C6H12CuN6O10 (P-1): theory against experiment

### Volume
| source | value | notes |
|---|---|---|
| r²SCAN+rVV10 | 8.89 Å³/atom | calculated |
| r²SCAN+U+rVV10 | 8.89 Å³/atom | calculated |
| expt. | 9.22 Å³/atom | 120 K, diffraction |